First-principles data

[GGA-PBE] rhombohedral Cu2SnGeO6 in No. 146: density = 6.265 g/cm³, mean distance to the nearest neighbour = 1.981 Å, lattice constant a = 5.215 Å, lattice constant c = 13.99 Å, mean distance from the Cu site to its 6 nearest neighbours = 2.151 Å
[GGA-PBE] monoclinic Cd4HgS2Te3 in No. 8, -2% biaxial strain in the (100) plane: volume = 31.4 Å³/atom
[HSE06@PBE] chalcopyrite MgSiN2, +1% uniaxial strain along [110]: calculated band gap = 4.81 eV [experimental value: unstrained MgSiN2 (wurtzite-type superstructure, orthorhombic, Pna21): band gap = 5.6 eV (powder, X-ray absorption and emission spectroscopy)]
[GGA-PBE] hexagonal NaAgSn in No. 194: density of states within about 0.2 eV of the Fermi level = 0.391 states/eV per atom
[PET-OMat-S+D3(BJ) (machine-learned potential)] rhombohedral ordered In0.5Ga0.5Se in No. 160: formation energy = -0.50 eV/atom
[PET-OMAD-S (machine-learned potential)] monoclinic Pt4Zn3Sn3 in No. 10 (remark: without LO-TO splitting): highest zone-center phonon = 215 cm-1
[GGA-PBE] BaPbZr2O6 in P4/mmm: energy relative to the Amm2 structure = 15.28 meV/atom
[r²SCAN] monoclinic TiMnO3F2 in No. 11: calculated gap between filled and empty bands at the mesh's k-points, which can be wider than the band gap (0 if under 0.1 eV) = 0.00 eV
[r²SCAN] Au2NiAg in F-43m, at 10 GPa (remark: doubtful): density of states within about 0.2 eV of the Fermi level = 0.445 states/eV per atom
[GGA-PBE] SnZnSe2, sheet (remark: doubtful): hole mass (harmonic mean over directions) = 0.234 m_e
[GGA-PBE] monoclinic GeSiN2O in No. 4, +1.5% biaxial strain in the (100) plane: electron effective mass = 0.42 m_e
[WC] cubic LiPdAl2 in No. 225: density of states within about 0.2 eV of the Fermi level = 0.223 states/eV per atom, mean Fermi velocity = 10.72 10⁵ m/s
[PET-OMat-S (machine-learned potential)] calcium-ferrite-type CaCo2O4, +1% uniaxial strain along [100]: volume = 9.7 Å³/atom
[PET-MAD-S 1.6 (machine-learned potential)] K2NiF4-type Ca2GeO4 in No. 139, at 5 GPa: volume = 11.3 Å³/atom [experimental value: Ca2GeO4 (Pnma) at ambient pressure: volume = 14.46 Å³/atom (295 K, diffraction)]
[GGA-PBE] cubic AgS in No. 216, on the lattice of AgSe: calculated band gap = 0.00 eV
[GGA-PBE] tetragonal FePt2Ni in No. 123: resistivity times mean free path, ρλ (in the basal plane) = 8.149 10⁻¹⁶ Ω m², resistivity times mean free path, ρλ (along c) = 9.309 10⁻¹⁶ Ω m²
[optB88-vdW] D022 TaAl3: lowest optical phonon at the zone centre (negative if imaginary) = 151.7 cm⁻¹
[HSE] orthorhombic PbHg2SeTe2 in No. 44: calculated smallest direct gap = 0.857 eV
[r²SCAN] WS3 in Pm-3m: density of states within about 0.2 eV of the Fermi level = 0.601 states/eV per atom, mean Fermi velocity = 5.401 10⁵ m/s
[HSE06@PBE] orthorhombic Ga2AlPAs2 in No. 44, +1% biaxial strain in the (001) plane, other dimensions held: calculated band gap = 1.68 eV
[Stillinger-Weber (force field)] trigonal CdZn5S3Se3 in No. 156: bulk modulus = 74 GPa
[GGA-PBE] trigonal AlYO3 in No. 156 (remark: doubtful: it includes the strain energy of another functional's geometry): formation energy = -2.97 eV/atom [experimental value: AlYO3 (perovskite, Pnma): formation enthalpy = -1813.4 kJ/mol (298 K)]
[PET-MAD-S 1.6 (machine-learned potential)] trigonal La2O3 in No. 164, +1.2% biaxial strain in the (10-10) plane (remark: without LO-TO splitting): highest zone-center phonon = 438 cm-1 [experimental value: unstrained La2O3 (P-3m1): highest zone-centre phonon = 408 cm⁻¹ (single crystal, Raman spectroscopy)]
[GGA-PBE] trigonal In7AlP3Sb5 in No. 156, +1.6% biaxial strain in the (0001) plane: calculated band gap = 0.00 eV
[PBE+U] monoclinic Cu2NiV3O8 in No. 12: magnetic moment = 0.07 μB/atom
[GGA-PBEsol] monoclinic Ge11C3 in No. 8: formation energy = 0.39 eV/atom
[GGA-PBE] orthorhombic RuIrCo in No. 44: lattice constant a = 2.678 Å, lattice constant b = 3.695 Å, lattice constant c = 7.895 Å, density = 14.97 g/cm³, mean distance to the nearest neighbour = 2.607 Å
[r²SCAN] cubic ZrZn3 in No. 221: density of states within about 0.2 eV of the Fermi level = 0.615 states/eV per atom, mean Fermi velocity = 4.635 10⁵ m/s, shear modulus (Hill average) = 49.05 GPa, Young's modulus (Hill average) = 127.5 GPa, elastic constant C11 = 138.5 GPa, elastic constant C12 = 89.99 GPa
[HSE06@PBE] trigonal K2BiAsSnS6 in No. 143: calculated band gap = 1.87 eV
[SevenNet-l3i5 (machine-learned potential)] hexagonal Pd3Ni3GeSi2 in No. 174, at 16 GPa: volume = 12.2 Å³/atom
[MACE-MPA-0 (machine-learned potential)] PdFeCo3Ni3 in P4mm: volume = 11.7 Å³/atom
[RPBE] AuSbTeSe in R3m: density of states within about 0.2 eV of the Fermi level = 0.313 states/eV per atom, mean Fermi velocity = 8.500 10⁵ m/s